According to LDA, HfPdCdAl (F-43m, #216) has a ΔEf of -0.40 eV/atom. At the PBEsol level, SrAg2GeS4 (Pmn21, #31) (-1.5% equibiaxial strain in (100)) shows an average electron effective mass of 0.20 m_0. According to PET-MAD-S 1.6 (machine-learned potential), PoCl2 (P4/mmm, #123) (input structure in space group P4/mmm) has an average volume per atom of 28.0 Å3/atom. As measured, PoCl2 (Pmmm) has a volume of 23.77 Å³/atom (diffraction). According to SOGGA, stannite Cu2CdGeSe4 (I-42m) (+1.2% uniaxial strain along [110]) has an average volume per atom of 22.5 Å3/atom. At the MACE-MPA-0 (machine-learned potential) level, Pd3Au3In2 (Pmmm, #47) (-1.5% [001] uniaxial strain) shows an average volume per atom of 17.5 Å3/atom. At the r²SCAN level, Cu2CoO3 (Pmmn) shows an electronic density of states near the Fermi level (within about 0.4 eV) of 0.322 states/eV per atom, a degree of spin polarisation around EF of -12.81 % and a largest local spin magnetic moment μ_spin of 2.670 Bohr magnetons. At the PBEsol level, Cu3Au-type VPt3 (+3% equibiaxial strain in (001)) shows an average volume per atom of 14.9 Å3/atom. When unstrained VPt3 (Pm-3m) is measured, the volume is 14.49 Å³/atom (diffraction). According to HSE06, La4AgS7 (C2/m, #12) (+2.4% equibiaxial strain in (010)) (remark: doubtful: a missing or small moment may come from starting with too little spin, or none) has a calculated energy band gap of 0.00 eV.